Task: estimate the PBEsol result for Al₃Hg [P6̄m2] (remark: without LO-TO splitting).
Answer: maximum zone-center phonon frequency (no LO-TO splitting) 312 cm⁻¹

Task: estimate the r²SCAN result for VTiCN [R3m] (+2.4% uniaxial strain along [0001]).
Answer: lattice parameter a 2.953 angstrom, length of lattice vector c 14.97 angstrom, ρ_calc 5.502 g/cm^3, mean NN distance 2.093 angstrom, minimum first-shell coordination distance d_min of V 2.064 angstrom and distance from V to its farthest first-shell neighbor 2.129 angstrom

Task: estimate the AM05 result for Cd₃BeSe₂Te₂ [P3m1].
Answer: mean atomic volume 28.8 Å^3/atom

Q: What does SevenNet-l3i5 (machine-learned potential) give for HfTiMo2Si8 [Pm] (-0.8% biaxial strain in the (100) plane)?
A: The elastic strain energy is 0.856 meV atom⁻¹ and the mean in-plane stress (negative in compression) is -1.159 GPa.

Q: What does PBE give for In3GaSbAs3 [Pm]?
A: The ρ_calc is 5.311 g/cm^3, the mean NN distance is 2.626 angstrom, the lattice parameter a is 7.176 angstrom, the length of lattice vector b is 4.366 angstrom, the length of lattice vector c is 7.591 angstrom and the ∠(a, c) of the conventional cell is 90.01 degrees.

Task: estimate the mBJ result for ordered InP₀.₂₅As₀.₅Sb₀.₂₅ [Pmm2].
Answer: me* 0.05 m_e

Task: estimate the r²SCAN result for ordered Ta₀.₅Nb₀.₅C [C2/m] (-1.6% [001] uniaxial strain).
Answer: mean atomic volume 11.1 Å^3/atom

Task: estimate the r²SCAN result for cubic strontium titanium oxide [Pm3̄m] (+1% [001] uniaxial strain).
Answer: elastic strain energy 0.994 meV atom⁻¹ and uniaxial stress (+ tensile, − compressive) 2.873 GPa

Q: What does PBEsol give for Ge2HfSiN4O2 [P1] (+2% uniaxial strain along [010], other dimensions held)?
A: The me* is 0.44 m_e.

Q: What does SevenNet-0 (machine-learned potential) give for Rb2PbO3 [Cmcm]?
A: The mean atomic volume is 21.4 Å^3/atom.
Experimentally, Rb2PbO3 (Cmc21) has a volume of 20.34 Å³/atom (diffraction).

Q: What does SCAN give for Cd₂PtLi [Fm3̄m] (in the LiPtGa₂ lattice)?
A: The computed band gap Eg is 0.00 eV.

Task: estimate the r²SCAN result for Cu2MnSn [Cmcm].
Answer: computed band gap Eg 0.00 eV

Task: estimate the SevenNet-l3i5 (machine-learned potential) result for Hf2ZrSiO8 [Pm].
Answer: ΔEf -3.09 eV per atom

Task: estimate the PET-OMat-S (machine-learned potential) result for AlAuMn₂ [Pmmm] (+1.5% isotropic strain within the (001) plane).
Answer: elastic strain energy 3.584 meV atom⁻¹ and mean in-plane stress (negative in compression) 2.508 GPa

Task: estimate the r²SCAN result for gamma-MoC [P-6m2] (remark: without LO-TO splitting).
Answer: maximum zone-center phonon frequency (no LO-TO splitting) 597 cm⁻¹

Q: What does PBE+U give for SrBiFeMnO6 [R3] (-4.5% uniaxial strain along [0001])?
A: The magnetization M is 0.80 μB per atom.